Simulation summary

Formula; Space group; Case; Method; Remark; Volume [Å³/atom]; experimental value
intermetallic Mg₂NiAl; P6₃/mmc, #194; uniaxial [11̄00] strain of +0.75%; PET-OMat-S (machine-learned potential); -; 16.9; -
intermetallic Ta₆W₅Nb; Immm, #71; -1.5% isotropic strain within the (001) plane; HISS; -; 16.7; -
intermetallic FeCo₂Sn; P4/mmm, #123; +1.6% isotropic strain within the (001) plane; PBEsol; -; 13.0; -
Kr; Im-3m; at 3 GPa; r²SCAN+rVV10; -; 33.5; -
WSeTe; P3m1, #156; -; rev-vdW-DF2; -; 23.1; -
intermetallic FeCo₆Ni₂; Immm, #71; -; r2SCAN; -; 10.8; -
KIrSe₂ (potassium iridium selenide); P3̄m1, #164; -; r2SCAN; -; 23.2; -
ordered YAs₀.₅Sb₀.₅; P3m1, #156; -; PET-MAD-S 1.6 (machine-learned potential); -; 27.7; -
FeGaO₄ (iron gallium oxide); I4₁md, #109; +0.8% isotropic strain within the (001) plane; PBEsol; -; 9.5; -
Cu₄GeSb₃; Pm3̄m, #221; -; r2SCAN; -; 18.7; -
HCl (hydrogen chloride); Pnma, #62; -; r²SCAN+D3(BJ); doubtful: two programs disagree under rev-vdW-DF2; 18.2; HCl (Cmc21): volume 19.77 Å³/atom (diffraction)
AlB₃N₄; Amm2, #38; -; GFN1-xTB (tight binding); -; 7.6; -